Computed values

Calculations on orthorhombic potassium tetrathioantimonate with DFT (r2SCAN) yield a formation energy of -1.07 eV per atom.
With hybrid DFT (HSE06), we obtain for rhombohedral AlDyCO [R3̄m] (remark: 4f levels left out) a theoretical least direct gap of 3.56 eV and a theoretical band gap with spin-orbit coupling of 2.60 eV.
Calculations on a (131)-oriented monoclinic Gd₂NaTe₃ surface [C2/m] with DFT (r2SCAN) yield a work function of 3.08 eV.
Calculations on orthorhombic KCsSe₃ [Cmc2₁] with DD-RSH-CAM with spin-orbit coupling yield a theoretical excess of the least direct gap over the band gap by DD-RSH-CAM of 0.13 eV.
With r²SCAN+rVV10, we obtain for pyrite-type SnN₂ a net magnetic moment of 0.00 μB per atom.
With hybrid DFT (HSE06), we obtain for tetragonal SnPb₄S₅ [I4/mmm] a net magnetic moment of 0.00 μB per atom.
Calculations on a (303̄1)-oriented hexagonal Sn₂InNi₃ surface [P6/mmm] (spin polarization neglected) with DFT (r2SCAN) yield a work function of 4.53 eV.
With DFT (r2SCAN), we obtain for monoclinic lanthanum cobalt manganese oxide [C2/m] a formation energy of -2.83 eV per atom.
Calculations on monoclinic hafnium triselenide [P2₁/m] with hybrid DFT (HSE06) yield a theoretical least direct gap of 1.29 eV.
With r²SCAN, for the best-conducting or the mean polarisation, we obtain for TaAu4 [I4/m] (remark: above a zero of ε1 at 0.87 eV that is too damped to count) an energy of the lowest plasmon for the best-conducting or the mean polarisation of 11.78 eV.
With DFT (r2SCAN), we obtain for the (11-24) surface of theta-Ni2Si [P63/mmc] (no spin) a surface energy of 2.00 J/m².
Calculations on orthorhombic Pd₂Na₃O₄ [Cmcm] with DFT (r2SCAN) yield a net magnetic moment of 0.00 μB per atom.
Calculations on cubic double perovskite strontium aluminum tantalate with Boltzmann equation in the hybrid HSE06 yield a share of the lattice thermal conductivity that is tunnelling between modes at 300 K by the Boltzmann equation in HSE06 of 7.74 %, a ratio of the best direction's lattice thermal conductivity to the worst's at 300 K by the Boltzmann equation in HSE06 of 1.00, a lattice thermal conductivity in its worst direction at 300 K by the Boltzmann equation in HSE06 of 8.66 W/(m K), a mean width of the phonons, as a share of their frequency, at 300 K by the Boltzmann equation in HSE06 of 1.97 % and a mean lattice thermal conductivity in HSE06 at 300 K of 8.66 W/(m K).
Calculations on monoclinic Cu₂PbO₂ [C2/c] with hybrid DFT (HSE06) yield a theoretical band gap of 1.83 eV. In the lab, it shows a band gap of 1.7 eV (powder, optical measurement).
With DFT (r2SCAN), we obtain for orthorhombic In₂Sc₅O₂ [Imma] a shear modulus of 49 GPa and a Young's modulus of 124 GPa.
With MPB, on r²SCAN with the gap of HSE06, we obtain for thortveitite-type scandium digermanate a shortest wavelength at which a waveguide's dispersion is anomalous of 609 nm.
With DFT (r2SCAN), we obtain for the (001) surface of Ba2MnZn2As2O2 [I4/mmm] a surface energy of 0.83 J/m².
Calculations on ringwoodite (dimagnesium silicate) with hybrid DFT (HSE06) yield a lattice thermal conductivity in its best direction at 300 K by the Boltzmann equation in HSE06 of 30.25 W/(m K).
Calculations on a (010)-oriented orthorhombic Sc₃SeS₂ surface [Immm] with DFT (r2SCAN) yield a work function of 2.85 eV.
Calculations on monoclinic V₂Ti₂C₃ [C2/m] with r²SCAN, for the best-conducting or the mean polarisation (remark: above a zero of ε1 at 0.85 eV that is too damped to count) yield an energy of the lowest plasmon for the best-conducting or the mean polarisation of 12.52 eV.
With DFT (r2SCAN), we obtain for the (100) surface of Ba3Ti3O8 [C2/m] a surface energy of 0.90 J/m².
With AMSET without the carriers' screening of phonons (r²SCAN's bands fitted to HSE06's, with spin-orbit coupling), we obtain for aragonite (calcium carbonate) a share of polar phonons in the pure crystal's scattering of electrons at 600 K of 99 %, a ratio of the best axis's peak power factor with electrons at 600 K by AMSET to the worst axis's at that doping of 1.6, a peak power factor with electrons at 600 K by AMSET along the best axis of 1.3 μW/(cm K²), a conductivity with 10¹⁹ electrons per cm³ at 600 K by AMSET of 3 S/cm and a mobility with 10¹⁹ electrons per cm³ at 600 K by AMSET of 2 cm²/(V s).
Calculations on Ruddlesden-Popper ZrBa₂O₄ [I4/mmm] with Boltzmann equation in r²SCAN yield a share of the lattice thermal conductivity that is tunnelling between modes in r2SCAN at 300 K of 8.30 %, a ratio of the best direction's lattice thermal conductivity to the worst's at 300 K by the Boltzmann equation in r2SCAN of 1.34, a lattice thermal conductivity in its worst direction at 300 K by the Boltzmann equation in r2SCAN of 2.95 W/(m K), a mean width of the phonons, as a share of their frequency, in r2SCAN at 300 K of 4.5 % and a mean lattice thermal conductivity at 300 K by the Boltzmann equation in r2SCAN of 3.61 W/(m K).
Calculations on tetragonal AlTc₃W₂ [P4/mmm] with the Boltzmann equation for a metal (on r²SCAN's electron-phonon coupling, with PBEsol's spin-orbit correction) yield a mean free path of electrons at 300 K in r2SCAN, with any correction for spin-orbit coupling of 15.3 nm, a phonon-limited resistivity at 300 K of 21.56 μΩ cm, a resistivity at 300 K of a square wire 8 nm wide in r2SCAN, with any correction for spin-orbit coupling of 29.3 μΩ cm, a Drude lifetime of the electrons at 300 K in r2SCAN, with any correction for spin-orbit coupling of 16.3 fs, a ratio of the highest to the lowest resistivity by direction in r2SCAN, with any correction for spin-orbit coupling of 10.30 and a phonon-limited resistivity at 300 K along the best direction in r2SCAN, with any correction for spin-orbit coupling of 15.07 μΩ cm.
With DFT (LDA), we obtain for cubic AlPtSc₄ [F4̄3m] (compare: mixture) a volume in LDA of 19.99 Å³ per atom, a formation energy in LDA of -0.659 eV per atom and a largest moment on an atom in LDA of 0.00 μB.
Calculations on monoclinic BiNaO₂ [C2/c] with DFT (r2SCAN) yield a bulk modulus of 47 GPa.
Calculations on the (11-20) surface of SrPdAu4 [P-6m2] with DFT (r2SCAN) yield a surface energy of 0.98 J/m².
Calculations on tetragonal PbCaTe₂ [P4/mmm] (temperature: 300) with hybrid DFT (HSE06) yield a lattice thermal conductivity in its best direction at 300 K by the Boltzmann equation in HSE06 of 2.42 W/(m K), a mean lattice thermal conductivity with one isotope of each element at 300 K by the Boltzmann equation in HSE06 of 2.32 W/(m K), a share of the heat-carrying phonons' scattering that is by four-phonon collisions at 300 K by the Boltzmann equation in HSE06 of 20.8 %, a free path beyond which half of the heat is carried at 300 K by the Boltzmann equation in HSE06 of 7.5 nm, a lattice thermal conductivity along a at 300 K by the Boltzmann equation in HSE06 of 2.24 W/(m K) and a lattice thermal conductivity along b at 300 K by the Boltzmann equation in HSE06 of 2.24 W/(m K).
Calculations on MnZrO3 [R-3] with r²SCAN+U yield a largest atomic moment of 4.23 μB, a magnetisation of 0.00 T and a lead of parallel spins over the best other order of -11 meV per magnetic atom.
Calculations on rhombohedral Ti₃N [R3̄c] with DFT (r2SCAN) yield a shear modulus of 88 GPa and a Young's modulus of 224 GPa.
With DFT (r2SCAN), we obtain for BaMg5Al2 [Immm] a volume of 26.3 Å³ per atom.
Calculations on beta-trigermanium tetranitride with r²SCAN+rVV10 yield a formation energy of -0.23 eV per atom. Experimentally, Ge3N4 (phase not stated) has a formation enthalpy of -65.27 kJ/mol (298 K).